1. In2Ga2BSb5 (I-4m2): MACE-MPA-0 (machine-learned potential) bulk modulus 49 GPa
2. aluminum nitride (P4₂/mnm): hybrid DFT (HSE06) calculated minimum direct energy gap 5.215 eV [expt.: AlN (F-43m): smallest direct gap = 5.93 eV (film, spectroscopic ellipsometry)]
3. LiScC (F-43m): hybrid DFT (HSE06) (remark: doubtful: it includes the strain energy of another functional's geometry) formation enthalpy -0.36 eV per atom
4. TiRhCuSi2 (I-4m2), on the lattice of ZrRhCuSi2: DFT-PBEsol 300 K lattice-scattering resistivity in the basal plane 50.43 μΩ·cm, ρ_ph(300 K) along c 43.23 μΩ·cm, e-ph coupling constant 0.404, 300 K electron mean free path 3.808 nm
5. YGaAl2N4 (Pmm2), +3.6% uniaxial strain along [010]: DFT-PBEsol (remark: without LO-TO splitting) maximum zone-center phonon frequency (no LO-TO splitting) 705 1/cm
6. SrSnSe₂ (Cm): hybrid DFT (HSE06) a-axis length 6.221 Å, b 6.165 Å, c 6.229 Å, D_calc 5.064 g cm⁻³, average distance from each atom to its closest neighbor 2.864 Å, lattice parameter β (conventional cell) 90.13 °
7. Hf₅Zn (P-62m): OFR2 formation enthalpy 0.01 eV per atom
8. LuBrI₂ (P2₁/m), -0.75% biaxial strain in the (010) plane: r2SCAN+D3(BJ) (remark: without LO-TO splitting) maximum zone-center phonon frequency (no LO-TO splitting) 164 1/cm
9. BiCuO4 (Cmmm), +1% biaxial strain in the (001) plane, other dimensions held: DFT-PBEsol (remark: without LO-TO splitting) maximum zone-center phonon frequency (no LO-TO splitting) 563 1/cm
10. strontium indate (P2₁): DFT (r2SCAN) total (electronic + ionic) dielectric constant 11.9 [expt.: SrIn2O4 (Pnma): static permittivity = 12.3 (polycrystal, 96.5% dense, microwave dielectric measurement)]
11. Ti2MoGeSi5 (C2): PET-MAD-S 1.6 (machine-learned potential) formation enthalpy -0.45 eV per atom
12. Hf₄Mo (I4/m): DFT (LDA) electronic DOS in a window of about ±0.2 eV centered on the Fermi energy 1.201 states/eV per atom
13. SrCu₂Te₂ (I4/mmm): MVS (remark: doubtful) direction-averaged hole mass m_h (harmonic mean) 0.621 m0
14. MgCdRh2Ge (Cm): DFT-PBEsol electronic DOS in a window of about ±0.4 eV centered on the Fermi energy 0.426 states/eV per atom, Γ-point frequency of the computational cell's topmost phonon branch 323.9 1/cm, mixing energy relative to Mg₂Rh₂Ge and Cd₂Rh₂Ge in the Immm structure -7.942 meV per atom
15. Ba₂Cd₂O₂SeTe (P3m1): SevenNet-0 (machine-learned potential) volume per atom 27.8 Å3/atom
16. HfAgCuIn (F-43m): PET-MAD-S 1.6 (machine-learned potential) volume per atom 17.5 Å3/atom